Simulation summary

- 1T-TiTe2 (space group P-3m1), atomically thin sheet, 5 layers: r2SCAN+D3(BJ) WF 4.97 eV [experiment: TiTe2 (1T-CdI2 type, P-3m1): work function = 5.5 eV ((001) face, very-low-energy electron diffraction)]
- TiN(001), 10.6 Å film: DFT (PBE) N(E) within ~0.2 eV of EF 0.436 states/eV per atom
- triclinic SnMg3Ge2Si2N8 (space group P1): SevenNet-0 (machine-learned potential) volume 12.2 Å³/atom
- orthorhombic CoMgF4 (space group Cmmm): CHGNet 0.3.0 (machine-learned potential) volume 11.8 Å³/atom
- trigonal WTaSSe3 (space group P3m1), Bi dopant on a S site, 1 in 4: DFT-LDA N(E) within ~0.4 eV of EF 0.358 states/eV per atom
- L21 InCu2La: r2SCAN meta-GGA lattice parameter along the a axis 6.853 Å [experiment: a = 6.856 Å (diffraction)]
- rhombohedral Ge7Si3 (space group R3m), neutral vacant Ge site (site 5 of 7), 40-atom cell, Ge-rich: PET-OMat-S (machine-learned potential) formation enthalpy 2.23 eV
- monoclinic Pb3SnSe2Te2(100) (space group C2/m), 21.6 Å film: DFT (PBEsol) average nearest-neighbor distance 3.001 Å, film thickness (nucleus to nucleus) 20.60 Å, smallest interatomic separation 2.862 Å